In1 Si1 Te3 in P3̄1m / Boltzmann equation in r²SCAN+rVV10 / share of the lattice thermal conductivity that is tunnelling between modes at 300 K by the Boltzmann equation in r2SCAN: 5.27 % / ratio of the best direction's lattice thermal conductivity to the worst's at 300 K by the Boltzmann equation in r2SCAN: 2.75 / lattice thermal conductivity in its worst direction at 300 K by the Boltzmann equation in r2SCAN: 0.90 W/(m K) / mean width of the phonons, as a share of their frequency, at 300 K by the Boltzmann equation in r2SCAN: 2.23 % / mean lattice thermal conductivity in r2SCAN with dispersion forces at 300 K: 1.95 W/(m K) [observed: In1 Si1 Te3 (P-3): thermal conductivity = 0.75 W/(m K) (polycrystal, 95% dense, 295 K, laser flash)]
MgCdO2 in Pna21 / r²SCAN / net magnetic moment: 0.00 μB per atom